Q: What does PET-OMat-S (machine-learned potential) give for a neutral Ga vacancy (site 1 of 4) in Ga9NAs8 (P31m) (36-atom cell, from the pure elements)?
A: The formation energy is 2.72 eV.

Q: What does HSE06 give for copper incorporated on the titanium sublattice in beta-Ti3Au (Pm-3n, no. 223) (substituted fraction x = 1/24)?
A: The substitution energy is 1.15 eV.

Q: What does SevenNet-0 (machine-learned potential) give for a neutral oxygen self-interstitial in Sc6NbO12 (R-3, no. 148) (38-atom simulation cell, with respect to the elemental phases)?
A: The formation energy is 1.17 eV.

Task: estimate the LDA result for nickel incorporated on the zinc sublattice in CaZnIn (P31m, no. 157) (substituted fraction x = 1/9) (remark: doubtful: it includes the strain energy of another functional's geometry).
Answer: substitution energy 0.47 eV

Q: What does HSE06 give for beryllium incorporated on the zinc sublattice in chalcopyrite ZnSnAs2 (substituted fraction x = 1/8) (remark: doubtful: it includes the strain energy of another functional's geometry)?
A: The substitution energy is 0.18 eV.

Task: estimate the r2SCAN result for ordered Ba0.5Sr0.5RuO3 (I-42m, no. 121).
Answer: volume 12.6 Å³/atom

Q: What does r2SCAN give for CaYAgAl (F-43m, no. 216)?
A: The volume is 24.5 Å³/atom.

Q: What does PBEsol give for a film, in (100) orientation, of PdAuSn6Sb2 (about 12 Å thick, orientation given in the ordered crystal's axes, with bismuth in place of the outermost tin)?
A: The work function is 4.13 eV.

Task: estimate the MACE-MPA-0 (machine-learned potential) result for Sn4Ge10SiC (P1, no. 1).
Answer: bulk modulus 62 GPa

Q: What does rVV10 give for AuTeH (P-1, no. 2)?
A: The density of states within about 0.4 eV of the Fermi level is 0.135 states/eV per atom.

Q: What does rMS-RPBEl give for BAl3N2As2 (Cm)?
A: The density of states within about 0.4 eV of the Fermi level is 0.039 states/eV per atom.

Task: estimate the PET-MAD-S 1.6 (machine-learned potential) result for Cs4Li3AgTi2Te8 (C2).
Answer: volume 36.5 Å³/atom

Q: What does r2SCAN+D3(BJ) give for the (001) surface of Ag3Al (C2/c) (9.4 Å film)?
A: The surface energy is 1.22 J/m2.

Task: estimate the PBEsol result for Ni3Sb (Pm-3m).
Answer: volume 12.5 Å³/atom
As measured, Ni3Sb (Pmmn) has a volume of 13.02 Å³/atom (diffraction).

Q: What does PBEsol give for neutral antisite ruthenium on the molybdenum sublattice (next to 2 C and 1 N) in Mo2Ru2CN (Pm, no. 6) (36-atom simulation cell, with respect to the elemental phases) (remark: doubtful: it relaxed to a cell whose proportions differ from the given one's by over 8%)?
A: The formation energy is 0.89 eV.

Task: estimate the r2SCAN+rVV10 result for Sr2ZnPAs (P2_1/m, no. 11).
Answer: hole mass (harmonic mean over directions) 0.219 m_e

Task: estimate the PBEsol result for a neutral vacant nitrogen site (site 1 of 2) in Hf8Al2C3N3 (P-3m1, no. 164) (48-atom supercell).
Answer: density of states within about 0.4 eV of the Fermi level 0.297 states/eV per atom

Task: estimate the r2SCAN result for lead incorporated on the phosphorus sublattice in a sheet of LiAlP2S6 (substituted fraction x = 1/8).
Answer: net spin moment of the cell 1 μB and largest spin moment on one atom 0.135 μB

Task: estimate the rVV10 result for an isolated sheet of Sr2SeBr2 (R-3m, no. 166) (2L).
Answer: ionization potential 6.74 eV

Q: What does r2SCAN give for a neutral vacant tungsten site in ScInW2O8 (P-3m1, no. 164) (36-atom simulation cell, with respect to the elemental phases)?
A: The formation energy is 3.19 eV.

Task: estimate the PET-OMat-S (machine-learned potential) result for Ag3Cu (R-3m, no. 166).
Answer: volume 16.4 Å³/atom

Task: estimate the PBEsol result for the (11-20) facet of W4Mo3 (R3m, no. 160) (film thickness 11.1 Å).
Answer: theoretical band gap 0.00 eV

Q: What does r2SCAN+D3(BJ)-ATM give for carbon incorporated on the nitrogen sublattice (site 4 of 4) in Ta4Nb3N7 (P-6m2, no. 187) (doped with 3.57% carbon)?
A: The theoretical gap between filled and empty levels is 0.000 eV.

Task: estimate the HSE06 result for germanium incorporated on the aluminum sublattice (site 2 of 7) in WAl4 (Cm, no. 8) (substituted fraction x = 1/24).
Answer: substitution energy 0.33 eV